Simulation summary

Experiment gives Ba2EuSbO6 (Fm-3m) a volume of 15.29 Å³/atom (diffraction).
Task: estimate the r²SCAN result for double perovskite Ba2EuSbO6.
Answer: average volume per atom 15 Å^3/atom